r2SCAN predicts that Au₂InSn₃ (P-6m2) has a lattice constant a of 4.384 Å and a lattice constant c of 18.02 Å.
r2SCAN gives Ag₂NiCr₂Se₆ (C2/m) a lattice constant a of 6.271 Å, a lattice constant b of 10.82 Å and a lattice constant c of 6.913 Å.
r2SCAN gives Hg₂SSe (I-42d) a lattice constant a of 6.059 Å and a lattice constant c of 12.09 Å.
PBEsol gives a slab cut parallel to the (010) plane of Sc₂PtPdGa₄ (thickness ≈ 8 Å, indices referred to the ordered cell) a lattice constant a of 6.432 Å, a lattice constant b of 9.732 Å, a mean distance to the nearest neighbour of 2.592 Å and a height between the outermost atoms of 6.500 Å.
r2SCAN gives Ba substituting for Cs in Cs2GeAs2 (Ibam) (12.5% Ba) a lattice constant a of 7.562 Å, a lattice constant b of 14.48 Å, a lattice constant c of 6.668 Å, a mean distance from the doped site to its 10 nearest neighbours of 3.705 Å and a change in volume per atom of -2.548 %.
r2SCAN gives the point defect Cu_Mn in Mn₂Ga₅ (P4/mbm) (substitution level 1/12) a lattice constant a of 8.801 Å, a lattice constant c of 2.709 Å, a mean distance from the doped site to its 12 nearest neighbours of 2.684 Å and a change in volume per atom of 0.681 %.
r2SCAN gives Ca₂Rh₃Ni (R-3m) a lattice constant a of 5.308 Å and a lattice constant c of 12.47 Å.
r²SCAN+rVV10 gives Be substituting for Hg in HgO (P3221) (16.7% Be) a lattice constant a of 3.497 Å, a lattice constant c of 8.510 Å, a mean distance from the doped site to its 2 nearest neighbours of 1.460 Å and a change in volume per atom of -4.877 %.
r2SCAN predicts that Ca₂AuZn₄Si₃ (P-4m2) has a lattice constant a of 4.102 Å and a lattice constant c of 10.75 Å.
r2SCAN predicts that Ir₂YO₆ (P-31m) has a lattice constant a of 5.204 Å, a lattice constant c of 4.781 Å, a density of 8.430 g/cm³, a mean distance to the nearest neighbour of 2.015 Å and a mean distance from Y to its 6 nearest neighbours of 2.291 Å.
HSE06 gives the point defect Pd_Ti in ilmenite MgTiO₃ (substitution level 1/8) a lattice constant a of 5.049 Å, a lattice constant c of 13.88 Å, a mean distance from the doped site to its 6 nearest neighbours of 1.993 Å and a change in volume per atom of 0.288 %.
r2SCAN predicts that BaPtSi₃ (I4mm) has a lattice constant a of 4.422 Å, a lattice constant c of 10.09 Å, a density of 7.017 g/cm³, a mean distance to the nearest neighbour of 2.651 Å and a shortest distance between two atoms of 2.458 Å. When BaPtSi3 (I4mm) is measured, a = 4.409 Å (X-ray powder diffraction).
r2SCAN gives SrHfPt (P4/nmm) a lattice constant a of 4.690 Å, a lattice constant c of 7.405 Å, a density of 9.403 g/cm³, a mean distance to the nearest neighbour of 2.922 Å and a shortest distance between two atoms of 2.679 Å.
r2SCAN gives the point defect Ti_Co in cubic Laves phase TaCo₂ (substitution level 1/16) a lattice constant a of 6.801 Å, a mean distance from the doped site to its 6 nearest neighbours of 2.425 Å and a change in volume per atom of 2.006 %.
r²SCAN+D3(BJ) predicts that SbTeBr (C2/m) has a lattice constant a of 15.01 Å, a lattice constant b of 4.182 Å and a lattice constant c of 7.195 Å.
r2SCAN gives CuAlSnSe₄ (Imma) a lattice constant a of 7.567 Å, a lattice constant b of 7.687 Å and a lattice constant c of 10.74 Å.
r2SCAN predicts that the point defect Ba_Cs in CsCaHF₂ (P4/mmm) (substitution level 1/8) has a lattice constant a of 4.520 Å, a lattice constant c of 4.523 Å, a mean distance from the doped site to its 12 nearest neighbours of 3.005 Å and a change in volume per atom of -0.955 %.
r2SCAN gives the point defect S_N (next to 3 Hf, 1 Sc and 2 Zr) in ScHf₂ZrN₄ (P2/m) (substitution level 1/16) a lattice constant a of 5.601 Å, a lattice constant b of 3.240 Å, a lattice constant c of 5.610 Å, a mean distance from the doped site to its 6 nearest neighbours of 2.460 Å and a change in volume per atom of 3.166 %.
r2SCAN predicts that La₈As₄PSe₃ (R-3m) has a lattice constant a of 8.698 Å and a lattice constant c of 21.27 Å.
r²SCAN+D3(BJ) predicts that Ta₂CuS₄ (P3m1) has a lattice constant a of 3.345 Å and a lattice constant c of 12.63 Å.
r2SCAN gives In substituting for Si in Sc7Si2Te2 (Imm2) (1 in 6) a lattice constant a of 4.040 Å, a lattice constant b of 13.85 Å, a lattice constant c of 8.851 Å, a mean distance from the doped site to its 9 nearest neighbours of 2.999 Å and a change in volume per atom of 1.648 %.
PBEsol predicts that the point defect Ti_Ge in L12 Fe₃Ge (substitution level 1/8) (remark: doubtful) has a lattice constant a of 3.590 Å, a mean distance from the doped site to its 12 nearest neighbours of 2.570 Å and a change in volume per atom of 0.485 %.
r2SCAN predicts that the point defect Sb_P in BaAu₂P₄ (Fddd) (substitution level 1/16) has a lattice constant a of 6.486 Å, a lattice constant b of 9.160 Å, a lattice constant c of 22.44 Å, a mean distance from the doped site to its 3 nearest neighbours of 2.569 Å and a change in volume per atom of 2.135 %.
r2SCAN predicts that Si substituting for Ga (site 3 of 4) in In3Ga4P5As2 (R3m) (1 in 12) has a lattice constant a of 4.051 Å, a lattice constant c of 69.18 Å, a mean distance from the doped site to its 4 nearest neighbours of 2.356 Å and a change in volume per atom of 0.326 %.